With DFT-PBEsol, we obtain for nickel replacing iron (Ni_Fe) in ScTaFe2 (Fm-3m) (1-in-16 replacement) an a-axis length of 6.062 Å, an average distance from the dopant site to its 8 nearest neighbors of 2.638 Å and a lattice volume change on a per-atom basis of 0.319 %. Calculations on nitrogen replacing oxygen (N_O) (next to 3 Cd and 1 Mg) in Mg3CdZn2O6 (P3m1) (N doping level: 4.17%) with DFT (LDA) yield an a-axis length of 3.259 Å, a unit-cell parameter c of 15.85 Å, an average distance from the dopant site to its 4 nearest neighbors of 2.089 Å and a lattice volume change on a per-atom basis of 0.124 %. Experiment gives LiBiF6 (R-3) a = 5.181, c = 13.99 Å (diffraction). With DFT-PBE, we obtain for LiBiF6 (R-3) an a-axis length of 5.380 Å and a unit-cell parameter c of 14.20 Å. With DFT-r2SCAN, we obtain for ordered Si0.625Ge0.375 (P-43m) an a-axis length of 5.516 Å.